VPtGe (P2_1/m), +1.5% biaxial strain in the (100) plane by r2SCAN => length of lattice vector a 3.939 Å, cell length b 3.472 Å, c-axis lattice parameter 6.542 Å, mass density 12.03 g/cc, mean nearest-neighbour (NN) spacing 2.575 Å, distance from vanadium to the closest atom in its first coordination shell 2.618 Å
CsVN2 (Fd-3m) by HSE06 => length of lattice vector a 8.273 Å, mass density 4.971 g/cc, mean nearest-neighbour (NN) spacing 2.201 Å
MgZn3S4 (P-43m) by r2SCAN => length of lattice vector a 5.458 Å, mass density 3.561 g/cc, mean nearest-neighbour (NN) spacing 2.354 Å
As4Se3 (R-3m), +1.5% uniaxial strain along [1-100] by r2SCAN+D3(BJ) => length of lattice vector a 3.788 Å, c-axis lattice parameter 38.90 Å, mass density 5.580 g/cc, mean nearest-neighbour (NN) spacing 2.611 Å, distance from arsenic to the closest atom in its first coordination shell 2.530 Å, longest As–neighbour distance in the first coordination sphere 2.785 Å
beta-BeO, +3% biaxial strain in the (110) plane by r2SCAN => length of lattice vector a 4.640 Å, c-axis lattice parameter 2.764 Å, mass density 2.795 g/cc, mean nearest-neighbour (NN) spacing 1.646 Å, distance from beryllium to the closest atom in its first coordination shell 1.635 Å, longest Be–neighbour distance in the first coordination sphere 1.690 Å; vs experiment: unstrained BeO (P42/mnm): a = 4.75, c = 2.47 Å (diffraction); unstrained BeO (rutile, P42/mnm): density 2.69 g/cm³ (high-temperature form, above about 2050 C)
Sr2SiF8 (C2/m), +3% uniaxial strain along [001] by HSE06 => length of lattice vector a 9.634 Å, cell length b 7.392 Å, c-axis lattice parameter 4.799 Å, mass density 3.678 g/cc, mean nearest-neighbour (NN) spacing 1.934 Å, distance from silicon to the closest atom in its first coordination shell 1.657 Å
IrPdNi2Si2 (P4mm) by r2SCAN => length of lattice vector a 3.496 Å, c-axis lattice parameter 6.054 Å, mass density 10.60 g/cc, mean nearest-neighbour (NN) spacing 2.325 Å
Cs2LiTlCl6 (Fm-3m) by HSE06 => length of lattice vector a 10.49 Å, mass density 3.968 g/cc, mean nearest-neighbour (NN) spacing 2.826 Å
Ti4Mo (I4/m) by r2SCAN => length of lattice vector a 7.246 Å, c-axis lattice parameter 3.202 Å, mass density 5.678 g/cc, mean nearest-neighbour (NN) spacing 2.661 Å
Gd3ZrO (P-4m2), -1.5% uniaxial strain along [001] by PBEsol => length of lattice vector a 4.822 Å, c-axis lattice parameter 4.720 Å, mass density 8.759 g/cc, mean nearest-neighbour (NN) spacing 2.583 Å, distance from oxygen to the closest atom in its first coordination shell 2.360 Å, longest O–neighbour distance in the first coordination sphere 2.411 Å
CaMgPd6 (P4/mmm) by r2SCAN => length of lattice vector a 4.022 Å, c-axis lattice parameter 7.984 Å, mass density 9.040 g/cc, mean nearest-neighbour (NN) spacing 2.779 Å
AgBiOSe (P4/nmm) by HSE06 => length of lattice vector a 3.994 Å, c-axis lattice parameter 9.512 Å, mass density 9.014 g/cc, mean nearest-neighbour (NN) spacing 2.555 Å, distance from bismuth to the closest atom in its first coordination shell 2.338 Å, longest Bi–neighbour distance in the first coordination sphere 2.338 Å
Ba4Ge3O10 (I4/mmm) by HSE06 => length of lattice vector a 3.933 Å, c-axis lattice parameter 28.70 Å, mass density 6.937 g/cc, mean nearest-neighbour (NN) spacing 2.118 Å, distance from oxygen to the closest atom in its first coordination shell 1.864 Å, longest O–neighbour distance in the first coordination sphere 1.966 Å
Cr2Ir (Fd-3m) by PBEsol => length of lattice vector a 6.603 Å, mass density 13.67 g/cc, mean nearest-neighbour (NN) spacing 2.469 Å
HfSe2I2 (C2/m) by r2SCAN+D3(BJ) => length of lattice vector a 7.263 Å, cell length b 12.69 Å, c-axis lattice parameter 7.498 Å, mass density 6.063 g/cc, mean nearest-neighbour (NN) spacing 2.647 Å, β (conventional cell) 110.7 °
WPt2Cu (P4/mmm) by PBEsol => length of lattice vector a 2.765 Å, c-axis lattice parameter 7.416 Å, mass density 18.67 g/cc, mean nearest-neighbour (NN) spacing 2.678 Å